Relaxed structures from a DFT study of GaN (P63mc) with As on 2.78% of the N sites (1.2×10²¹ cm⁻³); periodic array of neutral dopants, at the undoped r2SCAN lattice

They can include metastable forms, forms that only their symmetry keeps from distorting, and reference structures, such as a clean host or a free molecule. Many lattices were held, and may come from another functional.

A doped cell (1 As, 36 Ga and 35 N atoms), relaxed in r2SCAN on the undoped crystal's lattice:
72
Lattice="4.7758 -8.2719 0 -4.7758 -8.2719 0 0 0 -10.3689" pbc="T T T"
Ga 0 -9.191 -10.367
Ga 0 -3.676 -10.351
As 0.001 -14.705 -8.465
N -1.619 -11.901 -8.423
N 1.619 -11.901 -8.423
N -3.156 -9.238 -8.423
N 0 -9.191 -8.411
N 3.157 -9.238 -8.423
N -1.537 -6.434 -8.423
N 1.538 -6.434 -8.423
N 0 -3.676 -8.407
Ga -1.589 -10.109 -7.776
Ga 1.59 -10.108 -7.776
Ga 0 -7.356 -7.776
Ga -1.595 -4.597 -7.783
Ga 1.595 -4.597 -7.783
Ga 0 -1.835 -7.783
Ga 0 -12.619 -7.669
Ga -2.969 -7.477 -7.669
Ga 2.971 -7.477 -7.669
N -1.588 -10.108 -5.824
N 1.589 -10.108 -5.824
N 0 -7.357 -5.824
N -1.591 -4.595 -5.829
N 1.592 -4.595 -5.829
N 0 -1.839 -5.829
N 0.001 -12.816 -5.744
N -3.139 -7.378 -5.743
N 3.14 -7.378 -5.744
Ga 0 -14.705 -5.226
Ga -1.618 -11.931 -5.161
Ga 1.62 -11.931 -5.161
Ga -3.183 -9.223 -5.161
Ga 0 -9.191 -5.176
Ga 3.183 -9.223 -5.161
Ga -1.564 -6.419 -5.161
Ga 1.564 -6.419 -5.161
Ga 0 -3.676 -5.186
N 0.001 -14.706 -3.256
N -1.617 -11.936 -3.23
N 1.618 -11.936 -3.23
N -3.185 -9.22 -3.23
N 0.001 -9.191 -3.227
N 3.186 -9.22 -3.23
N -1.567 -6.418 -3.23
N 1.569 -6.418 -3.23
N 0.001 -3.676 -3.228
Ga 0.001 -12.835 -2.672
Ga -3.155 -7.369 -2.672
Ga 3.156 -7.369 -2.672
Ga -1.589 -10.109 -2.577
Ga 1.59 -10.109 -2.577
Ga 0.001 -7.356 -2.577
Ga -1.584 -4.592 -2.574
Ga 1.586 -4.591 -2.574
Ga 0 -1.846 -2.574
N 0 -12.814 -0.743
N -3.137 -7.38 -0.743
N 3.138 -7.379 -0.743
N -1.589 -10.109 -0.635
N 1.59 -10.109 -0.635
N 0.001 -7.356 -0.635
N -1.593 -4.596 -0.624
N 1.594 -4.596 -0.624
N 0 -1.837 -0.624
Ga 0 -14.706 -0.35
Ga -1.581 -11.949 -0.008
Ga 1.581 -11.95 -0.008
Ga -3.179 -9.181 -0.008
Ga 3.18 -9.181 -0.008
Ga -1.598 -6.443 -0.008
Ga 1.599 -6.442 -0.008
